DFT results

We ran PW91 on Fe2CuNi5 [Pmmm] (+1% biaxial strain in the (001) plane) and found that its density of states within about 0.2 eV of the Fermi level is 0.757 states/eV per atom, its spin polarisation near the Fermi level is -53.97 % and its largest spin moment on one atom is 2.930 μB.

We ran GFN1-xTB (tight binding) on GeSi$_{3}$C$_{3}$Sn [P3m1] ((11-20) in-plane biaxial strain of -1.2%) and found that its density of states within about 0.2 eV of the Fermi level is 0.129 states/eV per atom, its energy relative to the unstrained cell is 3.687 meV/atom and its mean in-plane stress, positive in tension is -3.645 GPa.

We ran DFT-LDA on Cr$_{3}$AlN [Pm-3m] (lattice fixed to that of Cr$_{3}$GaN) and found that its density of states within about 0.2 eV of the Fermi level is 1.031 states/eV per atom, its shear modulus (Hill average) is 126.2 GPa, its Young's modulus (Hill average) is 329.4 GPa, its elastic constant C11 is 547.3 GPa, its elastic constant C12 is 147.6 GPa and its elastic constant C44 is 92.03 GPa.

When InMnO$_{3}$ [P6$_{3}$/mmc] ((0001) in-plane biaxial strain of -0.8%) is calculated with PBE+U (remark: not the ground state), the density of states within about 0.2 eV of the Fermi level is 0.077 states/eV per atom, the spin polarisation near the Fermi level is 100 %, the largest spin moment on one atom is 3.489 μB, the energy relative to the unstrained cell is 1.344 meV/atom and the mean in-plane stress, positive in tension is -2.220 GPa. As measured, InMnO3 (P63cm) has an ordered moment of 3.25 μB (for Mn, at 1.5 K, by neutron diffraction, on a powder).

When Ag$_{3}$Sb [P-6m2] ((0001) in-plane biaxial strain of +2%) is calculated with LAK (remark: doubtful), the density of states within about 0.2 eV of the Fermi level is 0.331 states/eV per atom and the mean Fermi velocity is 10.14 10⁵ m/s.

When hcp ruthenium ((10-10) in-plane biaxial strain of -1.5%) is calculated with DFT-LDA, the density of states within about 0.2 eV of the Fermi level is 0.741 states/eV per atom, the mean Fermi velocity is 6.942 10⁵ m/s, the energy relative to the unstrained cell is 15.95 meV/atom and the mean in-plane stress, positive in tension is -12.50 GPa.

We ran r2SCAN meta-GGA on Ti$_{3}$Co$_{3}$Ge$_{2}$Si [P-6] ((0001)-plane biaxial strain: +2%, cell clamped out of plane) and found that its density of states within about 0.2 eV of the Fermi level is 0.772 states/eV per atom, its energy relative to the unstrained cell is 12.90 meV/atom and its mean in-plane stress, positive in tension is 7.657 GPa.

We ran DFT (PBEsol) on RuIrCo$_{2}$ [C2/m] (-0.8% [010] uniaxial strain) and found that its density of states within about 0.2 eV of the Fermi level is 1.430 states/eV per atom, its mean Fermi velocity is 3.327 10⁵ m/s, its spin polarisation near the Fermi level is -7.67 % and its largest spin moment on one atom is 1.239 μB.